Calculated properties

1. Ba3O2S (space group P-3m1, No. 164): GGA-PBEsol E_form -2.4 eV/atom
2. Pb5SnS6 (space group C2/m, No. 12): PET-MAD-S 1.6 (machine-learned potential) cell volume per atom 26 Å³/atom
3. SnGeSeTe (space group R3m), -1.5% biaxial strain in the (0001) plane: GGA-PBEsol energy relative to the unstrained structure 3.274 meV per atom, average of the two in-plane principal stresses (tension taken as positive) -1.346 GPa
4. In5GaS8 (space group I-4, No. 82): PET-OMAD-S (machine-learned potential) compression modulus 47 GPa
5. MgS (space group F-43m): LDA cell volume per atom 22 Å³/atom; vs lab value: MgS (Fm-3m): volume = 17.61 Å³/atom (diffraction)
6. Hg2Zn4TeSSe4 (space group C2, No. 5): TASK calculated band gap E_g 1.5 eV
7. ScTaB4 (space group P6/mmm, No. 191): r²SCAN room-temperature resistivity 8 uOhm cm
8. NbRuRhAl (space group I-4m2, No. 119): HSE elastic stiffness constant C13 185.2 GPa, elastic stiffness constant C33 361.2 GPa, elastic stiffness constant C44 116.2 GPa, ν (Hill average) 0.302, polycrystalline longitudinal elastic wave velocity v_l 6.514 km/s, transverse wave speed c_T in a polycrystalline solid 3.470 km/s